Calculated properties

* ordered Sn0.25Ge0.75 (P3m1, #156), V_Ge⁰ (site 5 of 6), 32-site supercell: r2SCAN+rVV10 (remark: doubtful: a label or description may not fit the structure that was computed) DOS near E_F (about ±0.4 eV) 0.215 states/eV per atom
* ordered Mg0.75Zn0.25O (Pmmm, #47): MACE-MPA-0 (machine-learned potential) V/N 10 Å^3/atom
* h-ScN (P63/mmc), (11-20) surface, 9.2 Å film: DFT (PBE) E_vac − E_CBM 2.2 eV
* SnSi5C6 (P31m, #157), C_Si⁰ (site 2 of 2), relative to the pure elements, supercell of 36 atoms: DFT (PBE) (remark: doubtful: it includes the strain energy of another functional's geometry) formation energy E_f 3.0 eV
* NiB (Cmcm, #63), V_B⁰, 24-site supercell: DFT (PBEsol) maximum displacement of a host atom from its unrelaxed position 0.089 Å
* FeCo, (110) surface slab, approximately 8 Å thick: r2SCAN meta-GGA DOS near E_F (about ±0.2 eV) 0.447 states/eV per atom, electron spin polarization in an energy window around E_F -38.73 %, max. atomic spin moment m_s 3.151 μB
* WAg3 (Fm-3m, #225): revPBE (remark: doubtful: the cell and its end members may not have kept one structure) mixing enthalpy (reference states: W and Ag, both in space group Im-3m) 853.2 meV atom⁻¹
* YRu2Si2 (I4/mmm), (100) surface, 4.1 Å film: r2SCAN meta-GGA (remark: doubtful: it includes the strain energy of another functional's geometry) specific surface energy 2.4 J/m^2
* rock-salt HgS (Fm-3m): DFT (PBEsol) V/N 20 Å^3/atom; vs measured: HgS (F-43m): volume = 25.05 Å³/atom (diffraction)
* orthorhombic SnSrO3(001) surface (Pnma, #62), 8.7 Å thick film: PBEsol+D3(BJ) (remark: doubtful: it includes the strain energy of another functional's geometry) specific surface energy 1.6 J/m^2
* TiSi (Cmmm, #65), W_Ti, 1-in-16 replacement: DFT (PBE) length of lattice vector a 3.608 Å, unit-cell edge length b 4.261 Å, lattice constant c 3.803 Å, avg. dopant–NN distance (12 neighbors) 2.752 Å, volumetric strain based on volume per atom -0.011 %
* Li2SO (P63mc, #186): MACE-MPA-0 (machine-learned potential) (remark: doubtful: the cell and its end members may not have kept one structure) LiO–LiS mixing energy (P63/mmc endmembers as reference) -1.816 meV atom⁻¹
* Sn2Ge2C(010) surface (Cm, #8), 7.9 Å thick film: r2SCAN meta-GGA (remark: doubtful: it includes the strain energy of another functional's geometry) specific surface energy 0.6 J/m^2
* Al2Ni (I4/mmm, #139): rev-vdW-DF2 DOS near E_F (about ±0.4 eV) 0.280 states/eV per atom
* HfGeO4 (Cmmm), N substituting for O (next to 1 Ge and 2 Hf), 12.5% N: SCAN net magnetic moment of the simulation cell (spin only) 1 μB, max. atomic spin moment m_s 0.303 μB
* Nb3Te4(0001) surface (P63/m, #176), 9.0 Å thick film: PW91 work function Φ 4.3 eV